Crystal	Symmetry	System	Method	Remark	Result	measured
Na6Si2O7	No. 13	-	SevenNet-0 (machine-learned potential)	without LO-TO splitting	maximum zone-center phonon frequency (no LO-TO splitting) 928 cm-1	-
Ca3Cu2O4Cl2	No. 139	+1% biaxial strain parallel to (100)	PBEsol	-	volume 14.2 Å³/atom	-
C5H6N4S	No. 4	-	r2SCAN+D3(BJ)	-	hole conductivity effective mass (directional harmonic mean) 3.673 mₑ	-
La2Zn5Al3	No. 115	under an applied pressure of 4.5 GPa	HISS+SOC	-	computed band gap 0.00 eV	-
ZrGeO4	No. 125	+1% biaxial strain parallel to (001)	PBEsol	doubtful	hole conductivity effective mass (directional harmonic mean) 2.073 mₑ	-
C9H6AuClN3PS3	No. 2	under an applied pressure of 2 GPa	HISS	-	computed minimum direct band gap 4.228 eV; hole conductivity effective mass (directional harmonic mean) 1.538 mₑ	-
HgO	No. 186	-	HSE06+D3(BJ)	-	computed band gap 0.00 eV	HgO (Pnma): band gap = 2.2 eV (at an unstated temperature)
LaSnO2Br	No. 8	-	N12	doubtful: it includes the strain energy of another functional's geometry	total energy with respect to the I4mm-ordered phase 19.04 meV/atom	-
Si2GeSn	P2/m	+1% biaxial strain in the (010) plane	PET-OMat-S (machine-learned potential)	-	volume 25.1 Å³/atom	-
PSeF3	No. 31	under an applied pressure of 8 GPa	HSE06+D3	-	volume 14.6 Å³/atom	-
Cs2MoI3Br3	No. 164	+2% biaxial strain parallel to (0001)	PBEsol	-	net spin moment 0.22 μ_B/atom	-
SiC	I-4	-	PET-OMAD-S (machine-learned potential)	-	C44 176.6 GPa; Poisson's ratio νH in the Hill approximation 0.201; empirical Vickers hardness estimate 21.62 GPa; polycrystalline longitudinal elastic wave velocity vl 11.09 km s⁻¹; aggregate shear-wave velocity VS 6.784 km s⁻¹; Debye characteristic temperature from elastic data 1012 K	SiC (3C, F-43m): Debye temperature = 1200 K (quoted as acoustic-phonon Debye temperature, approximate); SiC (alpha, P63mc): Knoop hardness = 2480 kgf/mm² (abrasive grade, about 98% SiC); SiC (phase not stated): longitudinal speed of sound = 12021 m/s (ceramic, direct sintered, density 3.147 g/cm3, ultrasonic), transverse speed of sound = 7.27 km/s (approximate); SiC (α, wurtzite, P63mc): Poisson's ratio = 0.16
Pd5Ag2Te	No. 107	-	vdW-DF-C09	-	volume 16.2 Å³/atom	-
NbWAl6	Cmmm	-	HSE06	-	average DOS within approximately ±0.4 eV of the Fermi level 0.273 states/eV per atom	-
CoPtPdSi3	No. 99	under an applied pressure of 20 GPa	r2SCAN	-	volumetric strain -7.930 %	-
PuCoC2	No. 38	+2.25% biaxial strain parallel to (001)	PBEsol+SOC	-	average DOS within approximately ±0.2 eV of the Fermi level 1.454 states/eV per atom; maximum local spin moment 4.328 μB; maximum absolute local orbital moment 2.538 μB	-